Simulation summary

With mTASK, we obtain for CoPt3 (Pm-3m) (+2% biaxial strain in the (110) plane) a net magnetic moment μ of 0.78 μ_B/atom. In the lab, unstrained Co0.25Pt0.75 (Pm-3m) shows a saturation moment per atom of 0.7 μB.

Calculations on ZrSnO$_4$ (P-42$_1$m) with AM05 yield a computed bandgap energy of 2.59 eV.

With r²SCAN, we obtain for Sc$_6$PtSe$_2$ (P-62m) (on the lattice of Sc6PtTe2) a density of states within about 0.2 eV of the Fermi energy of 1.168 states/eV per atom.

With DFT-LDA, we obtain for Li$_2$HAsS$_4$ (P1) (on the lattice of Li2HPS4) an electron effective mass m* of 0.93 m₀.

Calculations on C$_{16}$H$_{22}$Br$_6$F$_2$As$_2$Sn (P-1) with HSE06+D3(BJ) yield a computed bandgap energy of 3.06 eV.

With GGA-PBEsol, we obtain for Cr$_5$Si (Cmmm) (at 5 GPa) (remark: doubtful) a cell volume per atom of 11.1 Å^3/atom.

Calculations on Ba2FeNbO6 (Fm-3m) with MACE-MPA-0 (machine-learned potential) yield a softest optical mode frequency at q = 0 (negative if unstable) of 114.7 cm^-1.

With HSE, we obtain for Ni$_2$W$_2$S$_3$Se$_5$ (P3m1) a computed bandgap energy of 0.00 eV.

With GGA-PBEsol, we obtain for Mn$_8$O (Fm-3m) (remark: doubtful) a softest optical mode frequency at q = 0 (negative if unstable) of 132.6 cm^-1.

With GGA-PBEsol, we obtain for ScHfBi (P4/nmm) a single-crystal elastic constant C33 of 158.6 GPa, a single-crystal elastic constant C44 of 22.55 GPa, a Poisson's ratio from the Hill-averaged bulk and shear moduli of 0.344, a longitudinal sound speed in the polycrystalline material of 3.482 km/s, a v$_t$ (polycrystal) of 1.700 km/s and a Debye temperature Θ$_D$ from the average sound velocity of 199.0 K.

Calculations on cubic BaVO$_3$ (+3% uniaxial strain along [111]) with GGA-PBEsol yield a density of states within about 0.2 eV of the Fermi energy of 0.350 states/eV per atom, a near-E$_F$ spin polarization of 12.37 %, an E$_{strain}$ of 10.11 meV atom⁻¹ and a uniaxial stress (+ tensile, − compressive) of 9.284 GPa.

With MACE-MPA-0 (machine-learned potential), we obtain for In2B3NSb4 (R3m) (remark: without LO-TO splitting) a highest-frequency Γ mode without LO–TO splitting of 966 cm^-1.

With SOGGA, we obtain for PtNi$_6$Au (P4/mmm) a density of states within about 0.2 eV of the Fermi energy of 1.592 states/eV per atom, a near-E$_F$ spin polarization of -72.80 % and a largest on-site spin moment of 0.631 μ_B.

With GGA-PBEsol, we obtain for HfWCSi (R3m) (at 5 GPa) (remark: doubtful: the average over energy may be far from the value at the Fermi level itself, and can even change the other way) a density of states within about 0.2 eV of the Fermi energy of 0.419 states/eV per atom.

With PET-OMat-S (machine-learned potential), we obtain for KSc$_2$Br$_6$ (P-31m) a cell volume per atom of 35.3 Å^3/atom.

With SOGGA11, we obtain for In$_5$C$_3$As (P6$_3$mc) a cell volume per atom of 19.5 Å^3/atom.

Calculations on IrAl$_8$ (I4/mmm) (-2.25% biaxial strain in the (110) plane, other dimensions held) with HISS yield a density of states within about 0.2 eV of the Fermi energy of 0.341 states/eV per atom, an E$_{strain}$ of 14.70 meV atom⁻¹ and an average of the two in-plane principal stresses (tension taken as positive) of -7.353 GPa.

With GGA-PBEsol, we obtain for Na$_2$LiSbS$_4$ (I-4) a formation enthalpy of -0.80 eV atom⁻¹.

Calculations on CdSnO2 (Pmm2) (at 4 GPa) with r²SCAN+D3(BJ) yield a distance from O to its farthest first-shell neighbor of 2.253 Å and a dilatation ΔV/V of -6.630 %.

Calculations on Be$_2$SSe (I-42d) with PET-OMAD-S (machine-learned potential) yield a single-crystal elastic constant C44 of 71.94 GPa, a Poisson's ratio from the Hill-averaged bulk and shear moduli of 0.223, a longitudinal sound speed in the polycrystalline material of 6.792 km/s, a v$_t$ (polycrystal) of 4.054 km/s and a Debye temperature Θ$_D$ from the average sound velocity of 536.1 K.

Calculations on Mn3Cr5Fe3Si5 (R3m) (+1.5% biaxial strain in the (0001) plane) with r²SCAN+rVV10 (remark: doubtful) yield a net magnetic moment μ of 1.42 μ_B/atom.

With MACE-MPA-0 (machine-learned potential), we obtain for Zr$_8$W (I4/mmm) a cell volume per atom of 22.6 Å^3/atom.

Calculations on Ta$_4$Al$_2$CN (P-3m1) with GGA-PBEsol yield a cell volume per atom of 13.9 Å^3/atom.

Calculations on Sr3V2O8 (R-3m) (+3% biaxial strain in the (0001) plane, other dimensions held) with B1WC yield a computed min. direct gap of 5.313 eV. When unstrained Sr3V2O8 (R-3m) is measured, the band gap is 3.45 eV (powder, 295 K, UV-visible diffuse reflectance).

Calculations on Rb2KNaCu2P2 (Pm) with PET-OMat-S (machine-learned potential) (remark: without LO-TO splitting) yield a highest-frequency Γ mode without LO–TO splitting of 338 cm^-1.

Calculations on Ni$_5$In$_2$Pb (I4/mmm) with PET-OMat-S (machine-learned potential) yield a formation enthalpy of 0.10 eV atom⁻¹.

With SevenNet-l3i5+D3(BJ) (machine-learned potential), we obtain for C$_8$H$_{21}$NO$_4$S (P-1) (remark: doubtful: the cell isn't fully relaxed) a formation enthalpy of -0.44 eV atom⁻¹.

With r²SCAN, we obtain for Hf$_2$Mn$_4$Al$_3$ (P-3m1) (spins ferromagnetic) a formation enthalpy of -0.16 eV atom⁻¹.

Calculations on a two-dimensional crystal of B$_2$NSb (+1.5% biaxial strain in its plane) with LAK yield a CBM depth below vacuum of 4.23 eV.

Calculations on Zn$_2$CrAl$_3$O$_8$ (R-3m) with GGA-PBEsol (remark: doubtful) yield a hole conductivity effective mass (directional harmonic mean) of 4.552 m₀.

Calculations on Hf$_2$WTiO$_8$ (C222) with HSE yield a largest on-site spin moment of 1.424 μ_B.

With HSEsol, we obtain for C$_2$HgN$_2$Se$_2$ (P2$_1$/c) (-2% uniaxial strain along [010]) a computed min. direct gap of 3.282 eV.